Simulation summary

| Crystal | Space group | Case | Theory | Remark | Result | observed |
|---|---|---|---|---|---|---|
| spinel CdCr2Se4 | Fd-3m | - | BLYP | - | computed band gap 0.41 eV | optical gap 1.35 eV (spinel, 190 K, optical absorption edge) |
| Zr3S3Se2Te | P3m1, trigonal | - | optPBE-vdW | doubtful: it includes the strain energy of another functional's geometry | formation energy -1.31 eV/atom | - |
| NbIr2Al | Fm-3m, cubic | - | hybrid DFT (HSE06) | - | computed band gap 0.00 eV | - |
| VBr2I | Ama2, orthorhombic | ferromagnetic alignment | r2SCAN+D3(BJ) | - | net magnetic moment 0.50 μB/atom | - |
| LuSF | R-3m, rhombohedral | under +2.25% shear between [0001] and [11-20] | DD-PBE0 | - | computed smallest direct gap 4.770 eV | - |
| Cd5SSeTe3 | R3m, rhombohedral | ordering with R3m symmetry, 7% of pairs unlike | SevenNet-l3i5 (machine-learned potential) | - | energy relative to the R3m order with 14% unlike pairs 0.334 meV/atom | - |
| SrMoW5S8 | P1, triclinic | under 15 GPa | revTPSS | - | computed band gap 0.00 eV | - |
| TaSeS | R3m | R3m order with 30% unlike pairs | MACE-MPA-0 (machine-learned potential) | doubtful: it includes the strain energy of another functional's geometry | energy relative to the R3m order with 15% unlike pairs 1.427 meV/atom | - |
| NbPt3 | Pm-3m, cubic | - | r2SCAN+SOC | - | density of states within about 0.2 eV of the Fermi level 1.301 states/eV per atom; mean Fermi velocity 2.357 10⁵ m/s | - |
| Ta4Mo3 | P6/mmm | - | TPSS | - | density of states within about 0.2 eV of the Fermi level 0.921 states/eV per atom | - |
| BaYCu2Si2 | P-3m1 | - | PET-OMat-S (machine-learned potential) | - | formation energy -0.48 eV/atom | - |
| Ti3Mo13 | Amm2, orthorhombic | - | MACE-MPA-0 (machine-learned potential) | - | shear modulus (Hill average) 92.31 GPa; Young's modulus (Hill average) 248.4 GPa; Poisson's ratio (Hill average) 0.346; longitudinal speed of sound in a polycrystal 6.538 km/s; transverse speed of sound in a polycrystal 3.176 km/s; elastic Debye temperature 423.6 K | - |
| Rb2TeO2F4 | I4/m, tetragonal | - | DFT-PBEsol | - | mean electron effective mass 0.89 m_e | - |
| In2Cu2BiSb | P-4m2, tetragonal | - | PET-MAD-S 1.6 (machine-learned potential) | - | formation energy 0.03 eV/atom | - |
| V6SnSb | Pm-3, cubic | - | SevenNet-0 (machine-learned potential) | - | formation energy -0.10 eV/atom | - |
| Hg7S6Te | R-3m, rhombohedral | - | DFT (r2SCAN) | - | density 9.236 g/cm³; mean distance to the nearest neighbour 2.766 Å; lattice constant a 3.958 Å; lattice constant c 68.53 Å; mean distance from the Hg site to its 6 nearest neighbours 2.811 Å | - |
| Sc3Te4 | I-43d, cubic | at the lattice parameters of Np3Te4 | DFT (LDA) | - | density of states within about 0.4 eV of the Fermi level 0.946 states/eV per atom | - |
| CrNi7 | P4/mmm | - | DFT (r2SCAN) | doubtful | largest spin moment on one atom 2.708 μB | - |
| Fe2Pd3 | Cmcm | spins up-up-down-down | hybrid DFT (HSE06) | - | density of states within about 0.4 eV of the Fermi level 0.375 states/eV per atom; largest spin moment on one atom 3.476 μB; energy relative to the parallel start 49.52 meV per Fe atom | - |
| Lu4Si3GeO14 | R-3m, rhombohedral | - | MS-B86bl | - | mean electron effective mass 0.49 m_e | - |
| Pt5Ni2 | I4/mmm, tetragonal | +1% axial strain in the [110] direction | HISS | doubtful: the cells may be in different spin or electronic states, so their differences needn't come from the stated change | density of states within about 0.2 eV of the Fermi level 0.460 states/eV per atom; spin polarisation near the Fermi level -49.40 %; largest spin moment on one atom 1.018 μB | - |
| ThSnSe3 | P21/m, monoclinic | - | MACE-MPA-0 (machine-learned potential) | - | volume 28.8 Å³/atom | - |
| Hg2Zn3S4Se | I-4m2, tetragonal | - | DFT-PBEsol | - | formation energy -0.51 eV/atom | - |
| GaAl4AsSb4 | Imm2 | - | PET-OMAD-S+D3(BJ) (machine-learned potential) | - | bulk modulus 57 GPa | - |
| C20H14F4O4 | P-1 | - | r2SCAN+D3(BJ) | doubtful: two programs disagree under rVV10 | lattice constant a 3.989 Å; lattice constant b 10.15 Å | - |
| Mn4Ni5 | I4/mmm, tetragonal | biaxially strained by +1.5% in the (001) plane | DFT (r2SCAN) | not the ground state | density of states within about 0.2 eV of the Fermi level 0.606 states/eV per atom; spin polarisation near the Fermi level -46.26 %; largest spin moment on one atom 3.746 μB | - |
| ordered In0.2Al0.8N | Imm2, orthorhombic | - | hybrid DFT (HSE06) | - | computed smallest direct gap 3.443 eV | In0.2Al0.8N (alloy, P63mc): band gap 4.24 eV (film, along c, 300 K, spectroscopic ellipsometry) |
| Sc4RhAu2Ga | R-3m | - | DFT-PBEsol | - | bulk modulus 115 GPa | - |
| Na4MgSi2Se6 | C2, monoclinic | -1% axial strain in the [100] direction | DFT (r2SCAN) | - | energy relative to the unstrained cell 0.514 meV/atom; uniaxial stress, positive in tension -0.646 GPa | - |
| RuCu7 | Fm-3m, cubic | - | DFT-PBEsol | - | density of states within about 0.2 eV of the Fermi level 0.663 states/eV per atom | - |
| Zr2TiWN4 | C2/m | - | DFT-PBEsol | - | density of states within about 0.2 eV of the Fermi level 0.343 states/eV per atom | - |
| MgMnRu2 | R-3m, rhombohedral | - | DFT-PBEsol | - | transverse speed of sound in a polycrystal 2.877 km/s; elastic Debye temperature 405.1 K | - |